Compound & Space group & Case & measured & Functional & Volume [Å³ per atom] \\
\hline
Y$_{2}$La$_{4}$Pd$_{3}$Pt$_{3}$ & I4/mmm & - & - & DFT-PBEsol & 22 \\
Sn$_{2}$PtS$_{3}$Se$_{3}$ & P3m1 & - & - & r²SCAN+rVV10 & 23 \\
NiAuTe & F$\bar{4}$3m & - & - & DFT-PBEsol & 18 \\
TaCu3 & P4/mmm & - & - & SG4 & 13 \\
PdAg3 & Pm-3m & - & - & PBEsol+SOC & 16 \\
CaLaRu2Sn2 & P4mm & - & - & r²SCAN+SOC & 25 \\
LiCdPTe$_{4}$ & I$\bar{4}$ & - & - & PET-OMat-S (machine-learned potential) & 35 \\
BaGa$_{3}$In & I4mm & - & - & OFR2 & 24 \\
Mg$_{2}$Sn$_{2}$GeO$_{8}$ & C2 & - & - & DFT-r2SCAN & 12 \\
Ba$_{2}$AgCu & R3m & -3% biaxial strain in the (11-20) plane & - & DFT (LDA) & 32 \\
Ba$_{2}$CuAu & P6$_{3}$/mmc & -0.75% uniaxial strain along [1-100] & - & DFT-PBEsol & 36 \\
PbZn4S2Se3 & R3m & - & - & HISS & 24 \\
NaAlAsH & P6$_{3}$mc & - & - & rSCAN & 19 \\
SnSiGe2 & R3m & at 2 GPa & - & DFT-PBEsol & 24 \\
Mo$_{2}$S$_{3}$Te & Pm & - & - & optPBE-vdW & 21 \\
Ga$_{2}$Si$_{2}$O$_{7}$ & C2/m & - & - & DFT-HSE06 & 10 \\
IrGa$_{2}$ & Immm & - & IrGa2 (Cmcm): volume 15.32 Å³/atom (diffraction) & DFT-PBEsol & 14 \\
MgVGe & P4/nmm & at 2 GPa & - & DFT-PBEsol & 16 \\
SrMgPtGe$_{2}$ & I$\bar{4}$m2 & +0.75% biaxial strain in the (001) plane & - & DFT-PBEsol & 20 \\
Li2ZnSiSe4 & I-4 & - & - & DFT-r2SCAN & 23 \\
Hf3S5Te & P3m1 & - & - & optB88-vdW & 23 \\
Sc$_{4}$Te$_{3}$ & R$\bar{3}$m & - & - & r²SCAN+rVV10 & 26 \\
YTlTe2 & R-3m & - & - & DFT-PBEsol & 33 \\
InAl$_{4}$AsSb$_{4}$ & R3m & -1.5% uniaxial strain along [11-20] & - & DFT-r2SCAN & 29 \\